DFT results

PBEsol+SOC predicts that ZrFePd2 (I4/mmm) has a density of states within about 0.2 eV of the Fermi energy of 0.772 states/eV per atom, a largest atomic spin magnetic moment of 2.548 Bohr magnetons and a maximum on-site orbital magnetic moment (absolute value) of 0.089 Bohr magnetons.

LDA gives Ru2NiAl3 (P4/mmm, No. 123) an enthalpy of formation of -0.7 eV atom⁻¹.

PBEsol gives zircon-type ZrSiO4 a K0 of 221 GPa. As measured, it has a bulk modulus of 227 GPa (zircon, single crystal, 298 K, assumed K' of 6.5; data considered anomalous, high-pressure X-ray diffraction).

r2SCAN gives Tl2Cu2ZrSe4 (C2/m) (-0.5% biaxial strain in the (001) plane) a calculated VBM–CBM gap of 0.2 eV.

rVV10 predicts that C5H5FBrN (P21/m) has a volume per atom of 12 Å³ per atom.

PBEsol predicts that MgGeN2 (magnesium germanium nitride) (R-3m, No. 166) (on the lattice of MnGeN2) has a density of states within about 0.4 eV of the Fermi energy of 0.593 states/eV per atom.

r2SCAN predicts that Ti3MoPd2 (P-3m1, No. 164) (at 16 GPa) has a unit-cell parameter a of 4.342 Å, a lattice parameter c of 10.57 Å, a ρ_calc of 8.703 g/cc, an avg. NN distance rNN of 2.605 Å, a shortest Pd–neighbor distance in the first coordination shell of 2.600 Å and a distance from Pd to its farthest first-shell neighbor of 2.686 Å.

LDA predicts that Ti3Si5Ge (C2, No. 5) has a volume per atom of 14 Å³ per atom.

rigid-ion Morse (force field) predicts that Cu2O (red copper oxide) (Pn-3m, No. 224) has a volume per atom of 13 Å³ per atom. As measured, it has a volume of 12.97 Å³/atom (diffraction).

HSE06 gives Mg2GeO4 (Fd-3m) (at 7.5 GPa) a calculated smallest direct gap of 5.604 eV and a harmonic mean of the directional hole effective masses of 0.926 m0. In the lab, Mg2GeO4 (spinel, Fd-3m) shows an optical gap of 5.1 eV (film, spectroscopic ellipsometry).

PBEsol gives Ba2ScBiNb2O9 (Cmmm) a density of states within about 0.4 eV of the Fermi energy of 0.384 states/eV per atom.

HLE17 predicts that Sr2Bi2S7 (Imma, No. 74) has a density of states within about 0.4 eV of the Fermi energy of 0.268 states/eV per atom.

PBEsol gives MgAg2Mn2O6 (R-3, No. 148) a harmonic mean of the directional hole effective masses of 1.494 m0 and a largest atomic spin magnetic moment of 2.753 Bohr magnetons.

PBEsol gives Nb2Sn (P6_3/mmc, No. 194) a density of states within about 0.2 eV of the Fermi energy of 0.971 states/eV per atom.

PBEsol gives YGa2AlN4 (I-4, No. 82) a volume per atom of 13 Å³ per atom.

MACE-MPA-0 (machine-learned potential) predicts that BaGe2 (P6/mmm) has a volume per atom of 29 Å³ per atom. Measurements on BaGe2 (I41/amd) find a volume of 27.93 Å³/atom (diffraction).